Lu<sub>5</sub>Ge<sub>3</sub>O (I4/mcm, tetragonal) by r2SCAN meta-GGA => magnetization 0.062 T, spin polarisation at the Fermi level 79 %
Sr<sub>3</sub>GaTi<sub>2</sub>O<sub>9</sub> (P-3m1, trigonal) by r2SCAN meta-GGA => magnetization 0.064 T, spin polarisation at the Fermi level -59 %
Sc<sub>4</sub>IrZn<sub>3</sub> (P4/mmm, tetragonal) by r2SCAN meta-GGA => magnetization 0.004 T, spin polarisation at the Fermi level 3 %
NaVSe2 (R-3m) by r2SCAN meta-GGA => magnetization 0.28 T, spin polarisation at the Fermi level 100 %
Cs<sub>2</sub>CaPu<sub>3</sub>O<sub>12</sub> (P-1, triclinic) by r2SCAN meta-GGA => magnetization 0.069 T
ScNi<sub>3</sub> (R-3m, rhombohedral) by r2SCAN meta-GGA => magnetization 0.15 T, spin polarisation at the Fermi level -45 %
Fe<sub>9</sub>ZnGe<sub>2</sub> (I4/mmm, tetragonal) by r2SCAN meta-GGA => magnetization 1.84 T, spin polarisation at the Fermi level -26 %
KLiPuCl5 (C2/c) by r2SCAN+U => magnetization 0.24 T
SrCePt<sub>2</sub>As<sub>2</sub> (P-3m1, trigonal) by r2SCAN meta-GGA => magnetization 0.071 T, spin polarisation at the Fermi level 74 %
K2InNpCl6 (C2/m) by r2SCAN+rVV10 => magnetization 0.14 T
cerium fluorosulfide (P4/nmm, tetragonal) by r2SCAN meta-GGA => magnetization 0.21 T
TlV<sub>2</sub>Cl<sub>6</sub> (C2/m, monoclinic) by r2SCAN+U+rVV10 => magnetization 0.24 T, spin polarisation at the Fermi level 100 %
Sc<sub>6</sub>Co<sub>5</sub>Ni (Cmmm, orthorhombic) by r2SCAN meta-GGA => magnetization 0.11 T, spin polarisation at the Fermi level 37 %
silver thorium iodide Ag3ThI8 (R-3m) by r2SCAN+rVV10 => magnetization 0.026 T, spin polarisation at the Fermi level -58 %
Cu<sub>6</sub>MgOF<sub>11</sub> (P1, triclinic) by r2SCAN+U => magnetization 0.15 T
Cs<sub>2</sub>IrBr<sub>2</sub>F<sub>4</sub> (I4/mmm, tetragonal) by r2SCAN+rVV10 => magnetization 0.055 T
Ce2NiIr (P21/m) by r2SCAN meta-GGA => magnetization 0.11 T, spin polarisation at the Fermi level 43 %
HfTiN (P3m1, trigonal) by r2SCAN meta-GGA => magnetization 0.069 T, spin polarisation at the Fermi level -19 %
TiNiPt<sub>3</sub> (C2/m, monoclinic) by r2SCAN meta-GGA => magnetization 0.13 T, spin polarisation at the Fermi level -44 %
CuMnS<sub>2</sub> (P-4m2, tetragonal) by r2SCAN meta-GGA => magnetization 0.62 T, spin polarisation at the Fermi level 100 %
Ni<sub>2</sub>VS<sub>4</sub> (Imma, orthorhombic) by r2SCAN meta-GGA => magnetization 0.12 T, spin polarisation at the Fermi level 61 %
LiReF<sub>6</sub> (R-3, rhombohedral) by r2SCAN meta-GGA => magnetization 0.23 T
VFe<sub>2</sub>Ni<sub>5</sub> (Fmm2, orthorhombic) by r2SCAN meta-GGA => magnetization 0.88 T, spin polarisation at the Fermi level -63 %
Fr<sub>3</sub>WF<sub>8</sub> (I-42m, tetragonal) by r2SCAN+U => magnetization 0.048 T
LaMnOTe<sub>2</sub> (C2/m, monoclinic) by r2SCAN meta-GGA => magnetization 0.41 T, spin polarisation at the Fermi level 75 %
Gd<sub>3</sub>CoNi (C2/m, monoclinic) by r2SCAN meta-GGA => magnetization 2.24 T, spin polarisation at the Fermi level 14 %; vs experimental value: net moment 4.42 μB/atom (in a field of 70 kOe, at 5 K, by magnetisation measurements, on a polycrystal)
C20H40CuN6O8 (P-1) by r2SCAN+rVV10 => magnetization 0.019 T
La2InGe (Amm2) by r2SCAN meta-GGA => magnetization 0.098 T, spin polarisation at the Fermi level 22 %
Fe<sub>2</sub>RhPd (P4/mmm, tetragonal) by r2SCAN meta-GGA => magnetization 1.69 T, spin polarisation at the Fermi level -72 %
EuCa3N2I2 (Pm) by r2SCAN meta-GGA => magnetization 0.44 T
Y<sub>2</sub>Si (P-62m, hexagonal) by r2SCAN meta-GGA => magnetization 0.30 T, spin polarisation at the Fermi level 70 %
NaPuO<sub>3</sub> (Pnma, orthorhombic) by r2SCAN+U => magnetization 0.51 T